Formula  Space group  Case  Method  Remark  Result  experiment
tetragonal La-Co-Sn compound La5CoSn  No. 123  -3.6% biaxial strain in the (001) plane  DFT (PBEsol)  doubtful  density of electronic states g(E) within roughly 0.2 eV on either side of the Fermi level 1.161 states/eV per atom  -
monoclinic Ag-Al-Ga compound Ag6AlGa3  No. 8  -  r2SCAN meta-GGA  -  mean atomic volume 16.9 Å^3/atom  -
Ir8Ag  I4/mmm  -  vdW-DF3-opt2  -  density of electronic states g(E) within roughly 0.2 eV on either side of the Fermi level 1.143 states/eV per atom  -
tetragonal potassium lead bromide (K2PbBr6)  No. 87  -  r2SCAN meta-GGA  -  strong-absorption onset (α = 10 μm⁻¹) 1.566 eV; R(589 nm) 14.98 %; index of refraction at 589 nm 1.693; k (589 nm) 0.844; index of refraction at 193 nm 2.406; k (193 nm) 0.878  -
CSe  Pnma  at 0.5 GPa  SCAN0  doubtful: the result may owe much to the strain of another method's geometry  median of the optical transition energies 7.170 eV  -
tetragonal gallium aluminum arsenide (Ga4AlAs5)  No. 82  +1.5% biaxial strain in the (001) plane  GFN1-xTB (tight binding)  -  mean atomic volume 23.9 Å^3/atom  -
Mo3VSe3Te5  P3m1  -  PBEsol+DMFT  -  highest long-lived on-site d-electron moment in the paramagnetic (PM) phase 0.732 μ_B; max. instantaneous d moment 1.966 μ_B; effective mass enhancement 1.729  -
C8H7SbTe2  P21  -0.5% biaxial strain in the (001) plane  r2SCAN+D3(BJ)  -  a 3.776 Å; lattice parameter b 11.19 Å; lattice parameter c 11.92 Å; volumetric mass density 3.191 g cm⁻³; mean NN distance 1.313 Å; minimum first-shell coordination distance d_min of Sb 1.777 Å  -
monoclinic O9Pb3SnTiZr  No. 8  -1.5% biaxial strain in the (010) plane  AM05  -  reciprocal of the direction-averaged inverse hole effective mass 0.676 m_0  -
C6H8N8O8  C2/m  at 3 GPa  HSE06+D3(BJ)  -  mean atomic volume 8.6 Å^3/atom  C6H8N8O8 (C2/m) at ambient pressure: volume = 9.69 Å³/atom (294 K, diffraction)
In4TeSeS2  P1  Cm order with 60% unlike pairs  HSE06+D3  -  mean atomic volume 30.2 Å^3/atom  -
GdYO4  Cm  on the lattice of LuYO4  r2SCAN meta-GGA  doubtful  reciprocal of the direction-averaged inverse hole effective mass 2.073 m_0  -
tetragonal Ti-Co-Ir-Ag compound TiCoIrAg  No. 93  -  r2SCAN+rVV10  doubtful  density of electronic states g(E) within roughly 0.4 eV on either side of the Fermi level 0.643 states/eV per atom; spin polarization near EF -38.02 %; largest on-site spin moment 1.680 μ_B  -
Fe2P2O7  P21/c  -  DFT (PBEsol)  -  mean atomic volume 11.1 Å^3/atom  volume = 11.11 Å³/atom (298 K, diffraction)
rhombohedral vanadium chromium antimonide (V3Cr3Sb2)  No. 155  at 20 GPa  HSE06 hybrid DFT  doubtful: the run may have ended in a false, metastable or unconverged electronic or spin state  density of electronic states g(E) within roughly 0.2 eV on either side of the Fermi level 0.431 states/eV per atom  -
orthorhombic tungsten boride (WB4)  No. 71  -  TM  -  mean atomic volume 8.4 Å^3/atom  WB4 (P63/mmc): volume = 7.42 Å³/atom (diffraction)
hexagonal La-Pd-Au-In compound La12PdAuIn4  No. 189  -2.25% biaxial strain in the (0001) plane  DFT (PBEsol)  -  density of electronic states g(E) within roughly 0.4 eV on either side of the Fermi level 1.209 states/eV per atom; average in-plane stress (tensile positive) -1.165 GPa  -
orthorhombic BaMn2NP  No. 63  at 5 GPa  DFT (PBEsol)  not the ground state  distance from nitrogen to the furthest atom in its first coordination sphere 1.793 Å; relative volume variation -3.738 %  -
orthorhombic Cd3GeS3Te  No. 38  -  HLE17  -  reciprocal of the direction-averaged inverse hole effective mass 0.885 m_0  -
trigonal Hf3Se7Sn2Te3  No. 156  -  rev-vdW-DF2  -  theoretical Eg 0.00 eV  -
Ru3Ag2Co2  C2/m  -  r2SCAN meta-GGA  -  net magnetization 0.70 μ_B/atom  -
monoclinic Al2Ga4NSb5  No. 6  -  r2SCAN meta-GGA  -  density of electronic states g(E) within roughly 0.4 eV on either side of the Fermi level 0.152 states/eV per atom  -
tetragonal iridium aluminum oxide (IrAlO4)  No. 109  -  r2SCAN meta-GGA  -  a 6.271 Å; lattice parameter c 5.979 Å; volumetric mass density 8.001 g cm⁻³; mean NN distance 1.890 Å  -
cubic cesium manganese bromide (CsMnBr3)  No. 221  -  PBEsol+U  -  largest on-site spin moment 4.612 μ_B  CsMnBr3 (CsNiCl3 type, P63/mmc): ordered moment = 3.5 μB (for Mn, 4.5 K)